Simulation summary

- orthorhombic ZrSnO4 (Pmmm, No. 47): r²SCAN high-frequency dielectric constant ε∞ (r2SCAN) 4.38
- tetragonal cadmium silicon phosphide (CdSiP2) (I-42d, No. 122): r²SCAN high-frequency dielectric constant ε∞ (r2SCAN) 9.60
- rhombohedral HfTiSn2O6 (R3, No. 146): r²SCAN high-frequency dielectric constant ε∞ (r2SCAN) 4.75
- monoclinic RhSiSe (P2_1/c, No. 14): r²SCAN high-frequency dielectric constant ε∞ (r2SCAN) 17.55
- InPSe2S2 (C2): r²SCAN high-frequency dielectric constant ε∞ (r2SCAN) 5.95
- monoclinic Sr3Al2P4 (C2/c, No. 15): r²SCAN high-frequency dielectric constant ε∞ (r2SCAN) 7.31
- orthorhombic In2Al3As5 (Imm2, No. 44): r²SCAN high-frequency dielectric constant ε∞ (r2SCAN) 9.45
- tetragonal KVCl6 (I-4, No. 82): r²SCAN high-frequency dielectric constant ε∞ (r2SCAN) 4.64
- tetragonal CuGaAl4Se8 (P-42m, No. 111): r²SCAN high-frequency dielectric constant ε∞ (r2SCAN) 6.22
- cubic Rb3Sc(BO3)2 (Fd-3m, No. 227): r²SCAN high-frequency dielectric constant ε∞ (r2SCAN) 2.47
- monoclinic mercury(II) metavanadate (HgV2O6) (C2/m, No. 12): r²SCAN high-frequency dielectric constant ε∞ (r2SCAN) 5.71
- triclinic Y4Al4O11 (P1, No. 1): r²SCAN high-frequency dielectric constant ε∞ (r2SCAN) 4.64
- Y8Pt8O27 (Cm): r²SCAN high-frequency dielectric constant ε∞ (r2SCAN) 7.10
- monoclinic CsSbAs (C2/m, No. 12): r²SCAN high-frequency dielectric constant ε∞ (r2SCAN) 7.61
- rhombohedral NaSbTe2 (R-3m, No. 166): r²SCAN high-frequency dielectric constant ε∞ (r2SCAN) 14.20
- tetragonal Ba7Cd2Zn4Hf4O21 (I-4m2, No. 119): r²SCAN high-frequency dielectric constant ε∞ (r2SCAN) 4.00
- cubic potassium tantalate (KTaO3) (Pm-3m, No. 221): r²SCAN high-frequency dielectric constant ε∞ (r2SCAN) 4.90; vs measured: electronic permittivity = 4.3 (single crystal, infrared reflectivity)
- trigonal LiBaAlSb2 (P3m1, No. 156): r²SCAN high-frequency dielectric constant ε∞ (r2SCAN) 12.78
- CdGa4ON4 (P63mc): r²SCAN high-frequency dielectric constant ε∞ (r2SCAN) 5.62
- orthorhombic RbKPt (Pnma, No. 62): r²SCAN high-frequency dielectric constant ε∞ (r2SCAN) 5.44
- ZnCoRhO4 (Imma): r²SCAN high-frequency dielectric constant ε∞ (r2SCAN) 7.17
- rhombohedral CsRu(CN)3 (R3m, No. 160): r²SCAN high-frequency dielectric constant ε∞ (r2SCAN) 3.93
- orthorhombic Rb2SnCl2F2 (Pnma, No. 62): r²SCAN high-frequency dielectric constant ε∞ (r2SCAN) 2.67
- orthorhombic PtHfO4 (Cmmm, No. 65): r²SCAN high-frequency dielectric constant ε∞ (r2SCAN) 6.25
- tetragonal BeB2O4 (I-42d, No. 122): r²SCAN high-frequency dielectric constant ε∞ (r2SCAN) 3.11
- orthorhombic ScGaAs2 (Cmc2_1, No. 36): r²SCAN high-frequency dielectric constant ε∞ (r2SCAN) 18.38
- BiScO4 (Cmmm): r²SCAN high-frequency dielectric constant ε∞ (r2SCAN) 5.39
- GaAlSb2 (I-42d): r²SCAN high-frequency dielectric constant ε∞ (r2SCAN) 12.19
- orthorhombic BeSiO3 (Aem2, No. 39): r²SCAN high-frequency dielectric constant ε∞ (r2SCAN) 2.54
- orthorhombic BaNiP2 (Pmma, No. 51): r²SCAN high-frequency dielectric constant ε∞ (r2SCAN) 11.43
- 3R-copper scandium oxide: r²SCAN high-frequency dielectric constant ε∞ (r2SCAN) 5.50
- Pb2TiSnO6 (P4mm): r²SCAN high-frequency dielectric constant ε∞ (r2SCAN) 5.76